| Crystal | Space group | Case | measured | Functional | Remark | Top optical phonon [cm-1] |
|---|---|---|---|---|---|---|
| RuNiSi4 | R-3m, rhombohedral | - | - | SevenNet-l3i5 (machine-learned potential) | without LO-TO splitting | 307 |
| WAl3 | I4/mmm | - | - | EAM (force field) | without LO-TO splitting | 279 |
| Ti2MoAl | Fm-3m, cubic | - | - | PBEsol | without LO-TO splitting | 340 |
| LiSrGaP2 | I-4m2, tetragonal | ε_[110] = +2%, uniaxial | - | WC | without LO-TO splitting | 444 |
| ordered Li3OCl0.5Br0.5 | P4/mmm, tetragonal | -1% isotropic strain within the (001) plane | - | r2SCAN | without LO-TO splitting | 569 |
| ordered Hg0.5Zn0.5S0.75Se0.25 | P3m1, trigonal | - | - | Stillinger-Weber (force field) | without LO-TO splitting | 447 |
| cubic LaTiO3 | - | under 4 GPa | LaTiO3 (Pnma) at ambient pressure: highest zone-centre phonon 655 cm⁻¹ (300 K, polarized micro-Raman) | MACE-MPA-0 (machine-learned potential) | without LO-TO splitting | 605 |
| CsCl | Pm-3m | -3% biaxial strain in the (110) plane | CsCl (Pm-3m): highest zone-centre phonon 101 cm⁻¹ (film, far-infrared transmission) | PBE | without LO-TO splitting | 101 |
| ordered Ga0.5Al0.5P | P-4m2, tetragonal | ε_biax = +2% in the (001) plane, all other strains zero | - | PBE | without LO-TO splitting | 403 |
| La6ZnSiC2 | P4/mmm, tetragonal | - | - | SevenNet-l3i5 (machine-learned potential) | without LO-TO splitting | 391 |
| Ga3Al2N2As3 | Imm2 | - | - | PET-MAD-S 1.6 (machine-learned potential) | without LO-TO splitting | 698 |
| ScMo2Cr | P2/m, monoclinic | - | - | SevenNet-0 (machine-learned potential) | without LO-TO splitting | 236 |
| WS2 | - | atomically thin sheet, isotropic in-plane strain of +1% | - | PBEsol | without LO-TO splitting | 433 |
| NiO | P42/mmc, tetragonal | - | NiO (R-3m): highest zone-centre phonon 398.6 cm⁻¹ (295 K, infrared reflectivity) | PBEsol | without LO-TO splitting | 671 |
| fluorite ThO2 | - | +1% isotropic strain within the (001) plane | unstrained ThO2 (Fm-3m): highest zone-centre phonon 465.7 cm⁻¹ (Raman) | PBEsol | without LO-TO splitting | 456 |
| CuGaOTe | P3m1 | - | - | PBE | without LO-TO splitting | 333 |
| VH | Fm-3m, cubic | keeping the CoH lattice | - | MACE-MPA-0 (machine-learned potential) | without LO-TO splitting | 1480 |
| wurtzite BAs | - | -1% isotropic strain within the (0001) plane | unstrained BAs (zinc blende, F-43m): highest zone-centre phonon 698 cm⁻¹ (single crystal, 294 K, Raman spectroscopy) | PBE | without LO-TO splitting | 695 |
| FeCoGa2 | Pmc21 | - | - | SevenNet-0 (machine-learned potential) | without LO-TO splitting | 239 |
| TiSiC2 | P3m1, trigonal | - | - | MACE-MPA-0 (machine-learned potential) | without LO-TO splitting | 702 |
| rutile TiO2 | P42/mnm, tetragonal | +1% isotropic strain within the (001) plane | unstrained TiO2 (rutile, P42/mnm): highest zone-centre phonon 826 cm⁻¹ (B2g, highest Raman-active mode) | AM05 | without LO-TO splitting | 771 |
| Cd3BeS2Se2 | Cmm2 | - | - | MACE-MPA-0+D3(BJ) (machine-learned potential) | without LO-TO splitting | 454 |
| ordered Na0.5Li0.5Br | P4/mmm, tetragonal | - | - | LDA | without LO-TO splitting | 206 |
| Fe2PtNi | I4/mmm | - | - | PET-OMat-S (machine-learned potential) | without LO-TO splitting | 268 |
| Li4AuInSn2 | R-3m, rhombohedral | - | - | PET-MAD-S 1.6 (machine-learned potential) | without LO-TO splitting | 358 |
| S | P3121, trigonal | +1.6% isotropic strain within the (11-20) plane | unstrained S (orthorhombic (rhombic), Fddd): highest zone-centre phonon 477 cm⁻¹ (100 K, Raman-active Ag internal mode, Raman scattering) | PBE+D3(BJ) | without LO-TO splitting | 461 |
| Zn3BN3 | P4/mmm, tetragonal | - | - | SevenNet-0 (machine-learned potential) | without LO-TO splitting | 1788 |
| HfN | P63/mmc, hexagonal | ε_[0001] = +2.4%, uniaxial | - | r2SCAN | without LO-TO splitting | 605 |
| ordered Ba0.5Ca0.5SnO3 | P4/mmm, tetragonal | - | - | MACE-MPA-0 (machine-learned potential) | without LO-TO splitting | 730 |
| In2CTe | R-3m | - | - | PET-OMAD-S (machine-learned potential) | without LO-TO splitting | 275 |
| zinc-blende AlP | - | uniaxial [110] strain of -4.5%, laterally clamped | unstrained AlP (F-43m): zone-centre TO phonon 54.6 meV (300 K) | LDA | without LO-TO splitting | 472 |
| BiTeCl | - | atomically thin sheet, uniaxial Δa/a_0 = -0.8%, with a the shortest lattice vector | - | SevenNet-0 (machine-learned potential) | without LO-TO splitting | 174 |